Q: What does HSE06 give for Rb2InBr4Cl (space group I4mm, #107)?
A: The mean atomic volume is 39 Å³/atom.

Q: What does PBEsol give for HfPdNi2Si4 (space group Pm, #6)?
A: The mean atomic volume is 14 Å³/atom.

Task: estimate the PBEsol result for MnPt3 (space group P4/mmm, #123) (ε_biax = +2.4% in the (001) plane).
Answer: mean atomic volume 15 Å³/atom
When unstrained MnPt3 (Pm-3m) is measured, the volume is 14.80 Å³/atom (diffraction).

Q: What does HSE06 give for BaCaCdSb2 (space group Cmc21, #36)?
A: The mean atomic volume is 33 Å³/atom.

Q: What does PBEsol give for ordered Sn0.25Ge0.75 (space group R3m, #160) (at 1 gigapascals)?
A: The mean atomic volume is 25 Å³/atom.

Task: estimate the PBEsol result for Fe2Mn (space group C2/m) (+3% uniaxial strain along [010]).
Answer: mean atomic volume 10 Å³/atom

Task: estimate the r2SCAN result for CaAu4In2 (space group I4/mmm, #139) (ε_biax = -3% in the (100) plane).
Answer: mean atomic volume 20 Å³/atom

Q: What does PBEsol give for Pd2Cu7Sn3 (space group P3m1)?
A: The mean atomic volume is 14 Å³/atom.

Task: estimate the r2SCAN result for Rb2VI5Br (space group I4mm, #107).
Answer: mean atomic volume 40 Å³/atom

Q: What does r2SCAN give for V2Mn4GeSi (space group P4/mmm, #123) (P4/mmm ordered phase, 67% dissimilar pairs) (remark: doubtful)?
A: The mean atomic volume is 12 Å³/atom.

Task: estimate the PBEsol result for HfVMo2N4 (space group P3m1, #156) (ε_biax = -0.5% in the (0001) plane).
Answer: mean atomic volume 10 Å³/atom

Task: estimate the PET-OMat-S (machine-learned potential) result for WO3 (space group P-421m) (-2.4% uniaxial strain along [001]).
Answer: mean atomic volume 14 Å³/atom
Experimentally, unstrained WO3 (P21/c) has a volume of 13.22 Å³/atom (diffraction).

Task: estimate the MACE-MPA-0 (machine-learned potential) result for Co2Pt (space group P-3m1, #164) (ε_biax = -1% in the (0001) plane).
Answer: mean atomic volume 13 Å³/atom

Q: What does HSEsol give for IrCu4Al2 (space group R-3m, #166)?
A: The mean atomic volume is 13 Å³/atom.

Q: What does r2SCAN give for Ta4Co5 (space group I4/mmm)?
A: The mean atomic volume is 13 Å³/atom.

Task: estimate the PET-OMat-S (machine-learned potential) result for Ta3Mo4 (space group R3m, #160).
Answer: mean atomic volume 17 Å³/atom

Q: What does PBEsol give for ullmannite-type IrBiSe (uniaxial [111] strain of +1.6%)?
A: The mean atomic volume is 21 Å³/atom.

Q: What does PBEsol give for Ba2IrAl (space group R3m, #160)?
A: The mean atomic volume is 35 Å³/atom.

Task: estimate the PBEsol result for K2Au2SnTe4 (space group C222, #21).
Answer: mean atomic volume 31 Å³/atom

Q: What does PBEsol give for PtSbSe (space group Pmn21, #31)?
A: The mean atomic volume is 22 Å³/atom.

Q: What does r²SCAN+D3(BJ) give for Zr3SSe3Te2 (space group P3m1)?
A: The mean atomic volume is 27 Å³/atom.

Task: estimate the vdW-DF3-opt2 result for Rb4PtAs2 (space group R-3m, #166) (at 6 gigapascals).
Answer: mean atomic volume 31 Å³/atom

Q: What does PET-OMat-S (machine-learned potential) give for CsBr3 (space group R-3m, #166)?
A: The mean atomic volume is 61 Å³/atom.

Q: What does r2SCAN give for USb (space group P63/mmc, #194) (wurtzite input cell)?
A: The mean atomic volume is 40 Å³/atom.
Measurements on USb (Fm-3m) find a volume of 29.85 Å³/atom (diffraction).

Q: What does HSE06 give for Al6P2AsSb3 (space group P3m1)?
A: The mean atomic volume is 25 Å³/atom.

Q: What does SevenNet-l3i5 (machine-learned potential) give for MgZn3S2Se2 (space group R3m, #160)?
A: The mean atomic volume is 23 Å³/atom.

Q: What does SCAN give for Pt5Al6 (space group Immm, #71)?
A: The mean atomic volume is 15 Å³/atom.

Task: estimate the r2SCAN result for HfTiCo2B6 (space group C2/m) (at 2.5 GPa).
Answer: mean atomic volume 9 Å³/atom

Task: estimate the r2SCAN result for LaLiCu2Ni2 (space group P-3m1) (-1% biaxial strain in the (10-10) plane).
Answer: mean atomic volume 16 Å³/atom

Q: What does HISS give for BaSn5 (space group P6/mmm, #191)?
A: The mean atomic volume is 30 Å³/atom.

Task: estimate the r2SCAN result for Ba2NiP2 (space group I4/mmm, #139).
Answer: mean atomic volume 32 Å³/atom

Task: estimate the r²SCAN-L result for CeIrAl4Ga2 (space group P4/mmm, #123).
Answer: mean atomic volume 18 Å³/atom